Simulation summary

Ba2LaNbO6 [C2/m, #12] by SevenNet-l3i5+D3(BJ) (machine-learned potential) => modulus of rigidity (Hill average) 42.68 GPa, E_VRH 114.8 GPa, isotropic Poisson ratio (VRH) 0.344, polycrystalline longitudinal sound velocity 5.423 km s⁻¹, isotropic aggregate VS 2.642 km s⁻¹, Debye temperature from elastic constants 348.1 K
Li14Mn2O9 [P-3, #147], +2% biaxial strain in the (0001) plane by SCAN+rVV10 => magnetic moment per atom 0.40 μB per atom
Ru5Si4Zr [P4/mmm, #123] by SOGGA => atomic volume 13.1 Å3/atom
BTe [P-3m1, #164] by SCAN+rVV10 => energy at which optical absorption first reaches 10 per micrometre 2.971 eV, optical reflectivity at a wavelength of 589 nm 29.62 %, optical constant n at 589 nm 3.388, extinction coefficient k at 589 nm 0.000, optical constant n at 193 nm 1.863, extinction coefficient k at 193 nm 2.517
MgPb3S2SeTe [I4mm, #107], +1.6% uniaxial strain along [110], other dimensions held by DFT (r2SCAN) => theoretical energy band gap 0.92 eV
Co3Mn4Pt [P4/mmm, #123] by DFT-PBEsol => density of states N(E) averaged over approximately EF ± 0.2 eV 0.764 states/eV per atom, spin polarisation in the vicinity of the Fermi level 76.66 %, largest local magnetic moment (spin contribution) 3.293 μB, mL (most magnetic element) 0.018 μB, modulus of rigidity (Hill average) 104.5 GPa, E_VRH 269.2 GPa
C10H6Se2 [P-1, #2] by HSE06+D3 => conduction-band effective mass 1.42 m_e
AgAl3Ba2Tl4 [P-4m2, #115] by PET-OMat-S (machine-learned potential) (remark: without LO-TO splitting) => highest-frequency Γ mode without LO–TO splitting 226 cm-1
CrInNi2 [Pm-3m, #221] by MACE-MPA-0 (machine-learned potential) => formation energy per atom 0.05 eV/atom
AgAuCuSn [Pmmm, #47] by PET-OMat-S (machine-learned potential) (remark: without LO-TO splitting) => highest-frequency Γ mode without LO–TO splitting 148 cm-1
TaHf2Se6 [C2/m] by DFT (r2SCAN) => density of states N(E) averaged over approximately EF ± 0.2 eV 0.309 states/eV per atom
Co4PtSi5 [P4/m, #83] by AM05 (remark: doubtful: it includes the strain energy of another functional's geometry) => formation energy per atom -0.52 eV/atom
BaRh3Zn2 [P6/mmm, #191], -3.6% biaxial strain in the (0001) plane by DFT-PBEsol => E_strained − E_unstrained 35.33 meV/atom, average in-plane normal stress (+ tensile, − compressive) -9.124 GPa
CaGe4O9 [C2, #5] by hybrid DFT (HSE06) (remark: doubtful: it includes the strain energy of another functional's geometry) => formation energy per atom -2.00 eV/atom
Ti3Co4 [I4/mmm] by DFT (r2SCAN) => formation energy per atom -0.24 eV/atom
CuMn2InTe4 [I-42m] by PBEsol+U => largest local magnetic moment (spin contribution) 4.515 μB
Br3S [Cm, #8] by DD-r2SCANH => theoretical minimum direct band gap 2.912 eV
H3Te2 [P1, #1] by rev-vdW-DF2 (remark: without LO-TO splitting) => highest-frequency Γ mode without LO–TO splitting 1937 cm-1
CoMnNi2 [Pmmm, #47] by DFT (LDA) => magnetic moment per atom 0.00 μB per atom
BaKMo6Te6 [P-6, #174] by DFT (r2SCAN) => formation energy per atom -0.67 eV/atom
FeIS2 [C2/m, #12], +3% biaxial strain in the (001) plane by hybrid DFT (HSE06) => magnetic moment per atom 0.00 μB per atom
wolframite-type magnesium tungsten oxide [P2/c, #13], -0.5% uniaxial strain along [010] by hybrid DFT (HSE06) => theoretical minimum direct band gap 4.998 eV, E_strained − E_unstrained 0.192 meV/atom, axial stress under uniaxial loading (tensile positive) -0.906 GPa; vs experiment: MgWO4 (P2/c): optical gap = 4.17 eV (at an unstated temperature, by ultraviolet–visible spectroscopy, on a sample made by solid-state reaction)
PdSbU [P6_3/mmc, #194] by hybrid DFT (HSE06) => magnetic moment per atom 0.95 μB per atom
Fe2Pd5 [C2/c], -0.8% uniaxial strain along [010] by DFT-PBEsol => a-axis lattice constant 12.07 Å, b-axis length 4.603 Å, c-axis lattice parameter 7.009 Å, ρ_calc 11.01 g cm⁻³, nearest-neighbor distance averaged over all atoms 2.616 Å, shortest Pd–neighbor distance in the first coordination shell 2.604 Å
Pt3Ni2CuAl6 [Cmmm] by DFT (LDA) => theoretical energy band gap 0.00 eV
CsTiSe2 [C2/c], -3% biaxial strain in the (100) plane by WC => theoretical energy band gap 0.36 eV
BiCs2F6 [Fm-3m, #225] by SevenNet-0 (machine-learned potential) => polycrystalline longitudinal sound velocity 1.747 km s⁻¹, isotropic aggregate VS 0.881 km s⁻¹, Debye temperature from elastic constants 100.8 K
Ga2Ti5Zn [I4/mmm, #139] by SevenNet-0 (machine-learned potential) => lowest zone-center optical phonon frequency (negative if imaginary) 107.1 cm-1
CrNi9Rh2 [P4/mmm, #123] by hybrid DFT (HSE06) => density of states N(E) averaged over approximately EF ± 0.4 eV 0.378 states/eV per atom, spin polarisation in the vicinity of the Fermi level -31.84 %, largest local magnetic moment (spin contribution) 3.022 μB
AlLiNi2 [P4/mmm, #123] by r2SCAN+rVV10 => formation energy per atom -0.29 eV/atom
AlB3Sb4 [Amm2, #38] by PET-OMat-S (machine-learned potential) => Debye temperature from elastic constants 355.6 K
WGeO4 [Pnna], -1% biaxial strain in the (001) plane by DFT-PBEsol => atomic volume 12.9 Å3/atom